First-principles data

1. tetradymite-type Sb2SeTe2 in R-3m, +0.75% biaxial strain in the (0001) plane: PBE+D3(BJ) cell parameter a 4.219 Å, unit-cell edge length c 29.06 Å, ρ 6.423 g/cm^3, mean nearest-neighbor separation 2.994 Å, minimum first-shell coordination distance d_min of Te 2.992 Å, longest Te–neighbour distance in the first coordination sphere 2.992 Å; vs experimental value: unstrained Sb2SeTe2 (R-3m): a = 4.188, c = 29.937 Å (302 K, diffraction)
2. Pb3C2Ge in Imm2: DFT (PBEsol) ρ 8.931 g/cm^3, mean nearest-neighbor separation 2.375 Å, cell parameter a 3.861 Å, unit-cell edge length b 11.99 Å, unit-cell edge length c 5.770 Å, mean first-shell distance at the Pb site 2.326 Å
3. MnRu2Al in I4/mmm, -1% (001) biaxial strain: PET-OMat-S (machine-learned potential) volume 13.1 Å³ per atom
4. MoPb2 in P6422, under uniaxial strain of -2.25% in the [1-100] direction: MACE-MPA-0 (machine-learned potential) volume 22.3 Å³ per atom
5. InGa5Te5Se, 2D slab: DFT (PBEsol) (remark: doubtful) IP 5.22 eV
6. BaSrFeBiO6 in F-43m, at 4 GPa: optB86b-vdW (remark: not the ground state) largest local magnetic moment (spin contribution) 2.409 μB
7. W2O3Se3 in Cmm2, at a pressure of 4 GPa: PET-OMAD-S (machine-learned potential) volume 20.7 Å³ per atom
8. CoPd3Fe2 in Amm2: EAM (force field) frequency of the lowest Γ-point optical mode (negative values denote imaginary frequencies) 74.43 cm^-1
9. β-Ge3N4, -2.4% (0001) biaxial strain: PET-OMAD-S (machine-learned potential) strain energy 18.12 meV per atom, average in-plane stress (σxx + σyy)/2 (tensile > 0) -9.911 GPa
10. RbZn2BO3F2 in R32: r2SCAN meta-GGA E_f -2.38 eV per atom
11. CaTiO3 in P4mm, in the unit cell of PbTiO3: HSE06 hybrid DFT calculated direct band gap 4.475 eV; vs experimental value: unstrained CaTiO3 (orthorhombic perovskite, Pnma): smallest direct gap = 3.5 eV (Gamma-Gamma, approximate)
12. WMo3 in Cmmm: DFT (PBEsol) longest W–neighbour distance in the first coordination sphere 2.725 Å